Calculations on orthorhombic WCrNi$_2$P$_4$ (Pmmn, #59) with r2SCAN yield an E$_{form}$ of -0.45 eV per atom. Calculations on tetragonal Mg$_2$ZnN$_2$ (I4/mmm, #139) with r2SCAN yield a ρ of 2.97 g/cm^3, a formation energy ΔE$_{cp}$ relative to the most competing phases of -17 meV atom⁻¹ and a cohesive energy per atom of 3.57 eV per atom. With r2SCAN+rVV10, we obtain for orthorhombic YPdSb (Pnma, #62) a modulus of rigidity of 41 GPa and a tensile modulus of 110 GPa. Calculations on CoGa2 (P4/mmm) with r2SCAN, from the Fermi surface yield an average plasma frequency of 5.90 eV. With r2SCAN, we obtain for ScTaCN (P4/nmm) an E$_{form}$ of -1.44 eV per atom. With HSE06, we obtain for tetragonal PbHg$_6$In$_8$Te$_{20}$ (I-4, #82) a calculated direct gap E$_g$^dir of 0.59 eV. Calculations on triclinic Cs$_4$Bi$_2$O$_5$ (P-1, #2) with HSE06 yield a calculated electronic band gap of 3.57 eV. Experimentally, SrZnO2 (Pnma) has a volume of 13.90 Å³/atom (diffraction). Calculations on orthorhombic SrZnO$_2$ (Pnma, #62) with r2SCANh yield a V/N of 13.7 Å^3/atom. Calculations on the (10-1) surface of Sc3TeS (P21/m) with r2SCAN yield an electron work function of 3.27 eV. With r2SCAN+rVV10, we obtain for orthorhombic SrPb$_2$Bi$_2$ (Cmcm, #63) an elongation of the Wulff shape of 1.01, a Wulff shape flatness of 1.24, a percentage of total facet area from the dominant form in the equilibrium morphology of 26 %, a surface energy weighted by Wulff facet area fractions of 0.50 J/m^2, a formation energy of a 5 nm nanoparticle of -0.281 eV per atom and a sphericity of the Wulff shape of 0.94. With r2SCAN, we obtain for orthorhombic ThZr$_2$N$_4$ (Cmcm, #63) a V/N of 13.6 Å^3/atom. With r2SCAN, we obtain for cubic ScCo$_2$Zn (Fm-3m, #225) a ρ of 7.05 g/cm^3, a cohesive energy per atom of 3.82 eV per atom and a density of states at the Fermi level of 0.608 per eV per atom. Calculations on the (001) surface of NaY5W12O32 (P2/m) with r2SCAN (remark: may be polar) yield a γ$_{surf}$ of 1.02 J/m^2. Calculations on triclinic TlSr$_{16}$Bi$_8$Sc$_6$RhO$_{48}$ (P-1, #2) with r2SCANh yield a V/N of 13.7 Å^3/atom. When Mg3(BO3)2 (Pnnm) is measured, the volume is 9.29 Å³/atom (diffraction). With r2SCAN, we obtain for kotoite-type Mg$_3$(BO$_3$)$_2$ a V/N of 9.2 Å^3/atom. With r2SCAN, we obtain for orthorhombic Zr$_2$RhPt$_7$ (Cmmm, #65) a V/N of 15.9 Å^3/atom. Calculations on monoclinic La$_2$Ta$_2$C$_3$(001) (C2/m, #12) with r2SCAN yield an electron work function of 2.60 eV. Calculations on trigonal Cs$_4$Hf$_5$O$_{12}$ (P-3m1, #164) with r2SCAN+rVV10 yield an E$_{form}$ of -3.18 eV per atom. Calculations on orthorhombic Ta$_2$CoNiGe$_2$ (Pmn2$_1$, #31) with r2SCAN yield a net magnetization of 0.17 μB/atom. With r2SCAN, we obtain for trigonal V$_9$CoAl$_2$ (P-3c1, #165) (remark: the magnetic order is undecided) a largest site-resolved magnetic moment of 0.59 μ_B, a magnetization of 0.05 T, an absolute value of the spin polarization at E$_F$ of 10 % and an energy change from FM to the most stable non-FM ordering of 3 meV per magnetic atom. Calculations on hexagonal LiZrTiTaC$_2$S$_2$ (P6$_3$mc, #186) with r2SCAN yield an E$_{form}$ of -1.24 eV per atom. With r2SCAN, we obtain for orthorhombic W$_3$Ga (Pmna, #53) an E$_{form}$ of 0.16 eV per atom. With r2SCAN, we obtain for tetragonal KCuP$_2$S$_6$ (I4/mcm, #140) an E$_{form}$ of -0.51 eV per atom. With r2SCAN, we obtain for monoclinic La$_2$O$_2$(O$_2$) (P2$_1$/c, #14) a net magnetization of 0.00 μB/atom. With r2SCAN, we obtain for monoclinic Fe$_4$NiGa (C2/m, #12) a ρ of 8.25 g/cm^3, a formation energy ΔE$_{cp}$ relative to the most competing phases of 52 meV atom⁻¹, a cohesive energy per atom of 4.45 eV per atom and a density of states at the Fermi level of 0.71 per eV per atom. Calculations on monoclinic V$_2$W$_2$O$_{11}$ (C2/m, #12) with DD-RSH-CAM with spin-orbit coupling yield a calculated energy by which the lowest direct gap exceeds the band gap with the DD-RSH-CAM functional of 0.23 eV. Calculations on the (112) surface of SmCoGa5 (P4/mmm) (no spin) with r2SCAN yield an electron work function of 4.13 eV. With r2SCAN, we obtain for the (111) surface of Y3Pd2 (P4/mbm) an electron work function of 3.46 eV. Calculations on hexagonal Sr$_3$GaN$_3$ (P6$_3$/m, #176) with r2SCAN, with faces that a learned potential relaxed and DFT didn't yield an energy of formation of a 5 nm nanocrystal based on surface slabs optimised with an ML potential instead of DFT of -0.662 eV per atom. With r2SCAN, we obtain for orthorhombic Mo$_5$Al$_{22}$ (Fdd2, #43) a net magnetization of 0.00 μB/atom. Calculations on tetragonal Ni$_2$ZnGe$_3$ (P-4m2, #115) with r2SCAN yield an E$_{form}$ of -0.16 eV per atom. Calculations on monoclinic H$_2$TeO$_4$(100) (P2$_1$/c, #14) with r2SCAN+D4 yield a valence band maximum below the vacuum level of 7.87 eV.